Fe3Al in Fm-3m, -1.2% uniaxial strain along [111] by PET-OMat-S (machine-learned potential) => V/N 12 A^3/atom
perfluoronaphthalene (C10F8), at 1.5 GPa by rVV10 => V/N 11 A^3/atom [expt.: C10F8 (P21/c) at ambient pressure: volume 11.76 Å³/atom (100 K, diffraction)]
SrPb3Zr2S4Te4 in Amm2 by SevenNet-l3i5 (machine-learned potential) => V/N 30 A^3/atom
C3S8 in P-1 by r2SCAN+D3(BJ) => V/N 20 A^3/atom [expt.: volume 20.98 Å³/atom (diffraction)]
MnCuIn2S4 in Amm2 by DFT-LDA => V/N 21 A^3/atom
Hf2NiFeO6 in R3 by SCAN+rVV10 => V/N 11 A^3/atom
PbSnPd6In4 in C2/m, -0.5% biaxial strain in the (100) plane by GGA-PBEsol => V/N 18 A^3/atom
RbYS2 in R-3m by PET-OMAD-S (machine-learned potential) => V/N 26 A^3/atom [expt.: volume 26.95 Å³/atom (302 K, diffraction)]
ordered P2Se2.75S0.25 in P1 by rev-vdW-DF2 => V/N 24 A^3/atom
Ag5Pt3 in P4/mmm by GGA-PBEsol => V/N 16 A^3/atom
NbS2 in P-6m2 by r2SCAN+D3(BJ) => V/N 21 A^3/atom
Ba2CaAs2 in Ibam by PET-OMAD-S (machine-learned potential) => V/N 35 A^3/atom